DFT results

We ran DFT (PBEsol) on V3ZrC4 in R-3m and found that its electronic DOS in a window of about ±0.2 eV centered on the Fermi energy is 0.499 states/eV per atom. When RuZrN2 in P-6m2 (same cell size and shape as ZrTiN2) is calculated with DFT (PBE), the electronic DOS in a window of about ±0.2 eV centered on the Fermi energy is 0.700 states/eV per atom, the Drude ħω_p (rms average over x, y and z) is 3.668 eV, the basal-plane Drude plasma energy ħω_p is 4.320 eV, the ħω_p,c is 1.742 eV, the orientation-averaged ρλ product is 11.61 10⁻¹⁶ Ω m² and the (ρλ)_ab is 8.580 10⁻¹⁶ Ω m². We ran DFT (PBE) on BP in P-6m2 and found that its electronic DOS in a window of about ±0.2 eV centered on the Fermi energy is 0.316 states/eV per atom, its Fermi velocity averaged over the Fermi surface is 14.11 10⁵ m/s and its total energy per atom referenced to the zinc-blende (B3) structure is 1300 meV per atom. We ran LAK on GeSi7 in R3 and found that its electronic DOS in a window of about ±0.2 eV centered on the Fermi energy is 0.043 states/eV per atom. When PbBa in Cmcm is calculated with DFT (PBEsol), the electronic DOS in a window of about ±0.2 eV centered on the Fermi energy is 0.430 states/eV per atom. We ran DFT (PBE) on Cs2TlNiF6 in Fm-3m and found that its electronic DOS in a window of about ±0.2 eV centered on the Fermi energy is 0.279 states/eV per atom, its spin polarization near E_F is 99.48 % and its max. atomic spin moment m_s is 0.952 Bohr magnetons. We ran DFT (PBEsol) on NiPdGe2 in P21/m (+3% biaxial strain parallel to (010)) and found that its electronic DOS in a window of about ±0.2 eV centered on the Fermi energy is 0.356 states/eV per atom, its strain energy E_s is 7.294 meV per atom and its mean in-plane stress (negative in compression) is 2.406 GPa. We ran RPBE on rock-salt HfN in Fm-3m and found that its electronic DOS in a window of about ±0.2 eV centered on the Fermi energy is 0.314 states/eV per atom and its Fermi velocity averaged over the Fermi surface is 10.64 10⁵ m/s. We ran DFT (PBE) on hcp Zr (+1% biaxial strain parallel to (10-10)) and found that its electronic DOS in a window of about ±0.2 eV centered on the Fermi energy is 1.056 states/eV per atom, its Fermi velocity averaged over the Fermi surface is 3.227 10⁵ m/s, its strain energy E_s is 2.347 meV per atom and its mean in-plane stress (negative in compression) is 1.622 GPa. We ran DFT (PBEsol) on TiVN2 in P-3m1 (remark: doubtful) and found that its electronic DOS in a window of about ±0.2 eV centered on the Fermi energy is 0.773 states/eV per atom. We ran DFT (PBE) on WTiTaC3 in Imm2 and found that its electronic DOS in a window of about ±0.2 eV centered on the Fermi energy is 0.355 states/eV per atom, its Drude ħω_p (rms average over x, y and z) is 6.460 eV and its orientation-averaged ρλ product is 8.274 10⁻¹⁶ Ω m². When BiTlS2 in R-3m (same cell size and shape as TlInS2) is calculated with DFT (PBE), the electronic DOS in a window of about ±0.2 eV centered on the Fermi energy is 0.040 states/eV per atom. When TlZnGd in P63/mmc (+1.6% biaxial strain parallel to (0001)) is calculated with DFT (PBE) (remark: doubtful), the electronic DOS in a window of about ±0.2 eV centered on the Fermi energy is 0.589 states/eV per atom and the spin polarization near E_F is -29.47 %. When tetrataenite (FeNi) (starting from the P4/mmm structure) is calculated with DFT (PBEsol), the electronic DOS in a window of about ±0.2 eV centered on the Fermi energy is 0.627 states/eV per atom, the Fermi velocity averaged over the Fermi surface is 4.506 10⁵ m/s, the spin polarization near E_F is -30.37 %, the max. atomic spin moment m_s is 2.522 Bohr magnetons and the energy relative to the P-6m2 phase is -68.80 meV per atom. Experiment gives FeNi (alloy, Fm-3m) an ordered moment of 2.6 μB (for Fe, neutron diffuse scattering). We ran DFT (PBE) on a two-dimensional crystal of InAlSeTe2 and found that its electronic DOS in a window of about ±0.2 eV centered on the Fermi energy is 0.285 states/eV per atom. We ran DFT (PBE) on Ti2WNiSi4 in Pm (+1.2% biaxial strain in the (001) plane) and found that its electronic DOS in a window of about ±0.2 eV centered on the Fermi energy is 0.507 states/eV per atom. When InGaSe2 in P4/mmm (+4.5% biaxial strain in the (001) plane, other dimensions held) is calculated with DFT (PBE), the electronic DOS in a window of about ±0.2 eV centered on the Fermi energy is 0.443 states/eV per atom. When CuSbS2 in R3m (at 8 gigapascals) is calculated with DFT (PBEsol), the electronic DOS in a window of about ±0.2 eV centered on the Fermi energy is 0.559 states/eV per atom and the Fermi velocity averaged over the Fermi surface is 5.114 10⁵ m/s. When Ni3Co3Fe2 in P-4m2 is calculated with DFT (LDA) (remark: doubtful), the electronic DOS in a window of about ±0.2 eV centered on the Fermi energy is 0.857 states/eV per atom. We ran DFT (LDA) on Al2AgCo in P4/mmm and found that its electronic DOS in a window of about ±0.2 eV centered on the Fermi energy is 0.480 states/eV per atom, its Fermi velocity averaged over the Fermi surface is 4.516 10⁵ m/s, its spin polarization near E_F is -2.89 % and its max. atomic spin moment m_s is 0.313 Bohr magnetons. We ran DFT (LDA) on Ga-I (uniaxial strain ε = +1% along [010]) and found that its electronic DOS in a window of about ±0.2 eV centered on the Fermi energy is 0.206 states/eV per atom, its Fermi velocity averaged over the Fermi surface is 8.199 10⁵ m/s, its strain energy E_s is 0.625 meV per atom and its stress along the uniaxial loading direction (positive for tension) is 1.217 GPa. We ran RPBE+SOC on D022 TaAl3 in I4/mmm and found that its electronic DOS in a window of about ±0.2 eV centered on the Fermi energy is 0.159 states/eV per atom and its Fermi velocity averaged over the Fermi surface is 3.269 10⁵ m/s. We ran r2SCAN+D3(BJ)-ATM on WTiO4 in Cmmm (+1.5% shear strain between [010] and [100]) and found that its electronic DOS in a window of about ±0.2 eV centered on the Fermi energy is 0.578 states/eV per atom. When Ag is calculated with DFT (PBEsol), the electronic DOS in a window of about ±0.2 eV centered on the Fermi energy is 0.263 states/eV per atom, the Fermi velocity averaged over the Fermi surface is 14.16 10⁵ m/s, the arithmetic mean of the Voigt and Reuss shear moduli is 35.14 GPa, the Young's modulus (Voigt–Reuss–Hill average) is 95.99 GPa, the stiffness matrix element C12 is 106.9 GPa and the stiffness matrix element C44 is 53.60 GPa. As measured, it has a shear modulus of 29 GPa (fcc), a Young's modulus of 83 GPa (bulk reference value), a C12 of 93 GPa (cubic, single crystal, 298 K, adiabatic) and a C44 of 45.3 GPa (single crystal, 298 K). When B2 TiRu in Pm-3m is calculated with WC, the electronic DOS in a window of about ±0.2 eV centered on the Fermi energy is 0.263 states/eV per atom and the Fermi velocity averaged over the Fermi surface is 6.864 10⁵ m/s. When FeS in P63/mmc is calculated with rev-vdW-DF2, the electronic DOS in a window of about ±0.2 eV centered on the Fermi energy is 1.008 states/eV per atom and the Fermi velocity averaged over the Fermi surface is 2.657 10⁵ m/s. We ran DFT (PBEsol) on rock-salt TiN in Fm-3m (+1% uniaxial strain along [111]) and found that its electronic DOS in a window of about ±0.2 eV centered on the Fermi energy is 0.403 states/eV per atom, its Fermi velocity averaged over the Fermi surface is 7.320 10⁵ m/s, its strain energy E_s is 1.223 meV per atom and its stress along the uniaxial loading direction (positive for tension) is 4.162 GPa. We ran PBE+D3 on fluorite-type Ga2Au and found that its electronic DOS in a window of about ±0.2 eV centered on the Fermi energy is 0.312 states/eV per atom. When HfZr4N5 in I4/m (+2.4% biaxial strain in the (100) plane) is calculated with DFT (PBE), the electronic DOS in a window of about ±0.2 eV centered on the Fermi energy is 0.341 states/eV per atom, the strain energy E_s is 20.57 meV per atom and the mean in-plane stress (negative in compression) is 11.33 GPa. We ran DFT (PBE) on rock-salt ScP in Fm-3m and found that its electronic DOS in a window of about ±0.2 eV centered on the Fermi energy is 0.127 states/eV per atom, its arithmetic mean of the Voigt and Reuss shear moduli is 63.46 GPa, its Young's modulus (Voigt–Reuss–Hill average) is 156.5 GPa, its stiffness matrix element C11 is 219.1 GPa, its stiffness matrix element C12 is 36.92 GPa and its stiffness matrix element C44 is 49.65 GPa. When WNbSi4 in Cmmm is calculated with WC, the electronic DOS in a window of about ±0.2 eV centered on the Fermi energy is 0.263 states/eV per atom. When a two-dimensional crystal of WNbSe4 (+1.5% equibiaxial in-plane strain) is calculated with DFT (LDA), the electronic DOS in a window of about ±0.2 eV centered on the Fermi energy is 0.548 states/eV per atom.